| Formula | Space group | System | Functional | Remark | Result | observed |
|---|---|---|---|---|---|---|
| Ca4RhAg3 | R-3m | neutral Ca interstitial, 32-atom cell | r²SCAN | - | maximum host-atom displacement 1.698 Å | - |
| ordered In₃Te₂Se₁.₅S₀.₅ | P1, #1 | - | PET-OMat-S (machine-learned potential) | - | B0 31 GPa | - |
| FeCoHfSi₂ | I4̄m2, #119 | - | r²SCAN | - | density of states within about 0.2 eV of the Fermi energy 0.443 states/eV per atom | - |
| CsK₂CoO₂ | I4/mmm, #139 | Rb_Cs, 1 in 5 | GGA-PBEsol | - | total magnetization of the cell 10 Bohr magnetons; largest single-site spin moment (m_max) 1.645 Bohr magnetons | - |
| CaMg₅Y₄ | P4/mmm, #123 | Y_Mg[0] (site 2 of 3), 40-atom cell, from the pure elements | r2SCAN+D3(BJ) | doubtful: it includes the strain energy of another functional's geometry | energy of formation 0.86 eV | - |
| 2H-copper aluminum dioxide | - | - | rigid-ion Morse (force field) | - | mean atomic volume 9.8 Å³ per atom | volume = 9.99 Å³/atom (diffraction) |
| NbSn3S8 | P2/m | sheet, 1 layer | HSEsol | - | WF 5.84 eV | - |
| ordered PtS₀.₇₅Te₁.₂₅ | P3m1, #156 | V_S[0] (site 1 of 3), 36-atom cell, from the pure elements | rVV10 | - | energy of formation 1.55 eV | - |
| VPdNi6 | P4/mmm | neutral Pd vacancy, 32-atom cell | optPBE-vdW | - | density of states within about 0.4 eV of the Fermi energy 1.295 states/eV per atom; degree of spin polarisation around EF -14.00 %; total magnetization of the cell 3.189 Bohr magnetons; largest single-site spin moment (m_max) 0.255 Bohr magnetons | - |
| VNiGe(110) surface | Pnma, #62 | 7.7 Å film | HSE06 | - | WF 4.25 eV | - |
| TiTa₂ | I4/mmm, #139 | - | LDA (VWN) | - | density of states within about 0.2 eV of the Fermi energy 1.872 states/eV per atom; mean carrier speed at the Fermi energy 3.233 10⁵ m/s | - |
| BaCaTe4 | P4/nbm | - | r2SCAN+D3(BJ)-ATM | - | mean atomic volume 34.7 Å³ per atom | - |
| ordered Bi₂Te₁.₅S₁.₅ | Pmn2₁, #31 | - | rev-vdW-DF2 | - | calculated bandgap energy 0.64 eV | Bi2Te1.5S1.5 (alloy, R-3m): band gap = 0.2 eV (ARPES at 10-80 K) |
| Sc7Si2Te2 | Imm2 | - | r2SCAN+D3(BJ)-ATM+SOC | - | density of states within about 0.4 eV of the Fermi energy 0.888 states/eV per atom | - |
| Cu₂ZnAl₂ | P2/c, #13 | Mg_Zn, 1 in 6 | HSE06 | - | density of states within about 0.4 eV of the Fermi energy 0.197 states/eV per atom | - |
| LaRuZn(101̄0) surface | P6̄2m, #189 | 18.0 Å film | r²SCAN | - | density of states within about 0.2 eV of the Fermi energy 0.470 states/eV per atom | - |